First-principles data

Q: What does DFT-PBE give for tetragonal Tl2Pb2CuO6 [I4/mmm, no. 139] (on the lattice of Tl2Ba2CuO6)?
A: The mean nearest-neighbour distance is 2.137 Å and the average of the 13 shortest interatomic distances from the Pb site is 2.981 Å.

Task: estimate the DFT (LDA) result for trigonal calcium zirconate [P3m1, no. 156] (+1% biaxial strain in the (0001) plane) (remark: without LO-TO splitting).
Answer: maximum zone-center phonon frequency (no LO-TO splitting) 632 cm⁻¹

Measurements on unstrained Ga7Te10 (R32) find a = 14.323, c = 17.855 Å (diffraction).
Q: What does DFT-PBE give for rhombohedral Ga7Te10 [R32, no. 155] (+1% biaxial strain in the (0001) plane)?
A: The a-axis length is 14.86 Å, the c is 18.10 Å, the mass density is 5.078 g/cm³, the mean nearest-neighbour distance is 2.636 Å, the shortest bond length from Te to its first coordination sphere is 2.586 Å and the longest Te–neighbour distance in the first coordination sphere is 2.724 Å.

Q: What does DFT-PBE give for Sc9WCo3P [P63/mmc]?
A: The largest on-site spin moment is 0.000 μ_B.

Task: estimate the DFT (LDA) result for monoclinic Hg3Zn5Se8 [Pm, no. 6] (+1% biaxial strain in the (001) plane).
Answer: strain-induced change in total energy 1.624 meV per atom and average in-plane stress (tensile positive) 1.076 GPa

Q: What does HSE06@PBE give for monoclinic GeSi3O8 [C2, no. 5] (+0.8% uniaxial strain along [010])?
A: The calculated bandgap energy is 6.82 eV.

Task: estimate the PW91 result for tetragonal Cs2InBiCl6 [P4/mmm, no. 123] (+1.5% shear strain between [110] and [001]) (remark: doubtful).
Answer: electronic density of states near the Fermi level (within about 0.2 eV) 0.168 states/eV per atom

Task: estimate the PET-OMAD-S (machine-learned potential) result for orthorhombic TiTa [Cmmm, no. 65].
Answer: modulus of rigidity (Hill average) 16.15 GPa, VRH-averaged elastic modulus E 46.57 GPa, polycrystalline Poisson's ratio ν (Hill average) 0.442, longitudinal wave speed cL in a polycrystal 3.724 km s⁻¹, transverse wave speed cT in a polycrystalline solid 1.202 km s⁻¹ and θD from the mean sound velocity 158.4 K

Task: estimate the PBE0@PBE result for rhombohedral NaClF2 [R-3m, no. 166].
Answer: calculated lowest direct bandgap 6.084 eV

Task: estimate the DFT-PBEsol result for orthorhombic RbYCdN2 [P222, no. 16] (-2.4% biaxial strain in the (100) plane).
Answer: calculated lowest direct bandgap 0.438 eV

Task: estimate the MACE-MPA-0 (machine-learned potential) result for hexagonal Ru4CuAl5 [P-6m2, no. 187].
Answer: modulus of rigidity (Hill average) 73.84 GPa, VRH-averaged elastic modulus E 191.4 GPa, stiffness matrix element C11 237.7 GPa, stiffness matrix element C12 84.07 GPa, stiffness matrix element C13 129.8 GPa and stiffness matrix element C33 255.2 GPa

Q: What does DFT-PBE give for Pb2SnTiO6 [R3m]?
A: The average electron effective mass is 0.94 m_e.

Task: estimate the SevenNet-l3i5 (machine-learned potential) result for Cu3Au-type Ag3Au.
Answer: bulk modulus K 105 GPa

Measurements on GeO2 (P42/mnm) find a band gap of 4.6 eV (rutile).
Q: What does DFT-HSE06 give for rutile germania [P4_2/mnm, no. 136]?
A: The calculated bandgap energy is 3.92 eV.

Q: What does SevenNet-0 (machine-learned potential) give for Cr2TiS4 [C2/m] (+1% uniaxial strain along [001])?
A: The mean atomic volume is 17.1 Å³/atom.

Task: estimate the HSE03 result for a sheet of WMoS4 (+1% uniaxial strain in its plane, at right angles to a shortest lattice vector).
Answer: CBM depth below vacuum 3.97 eV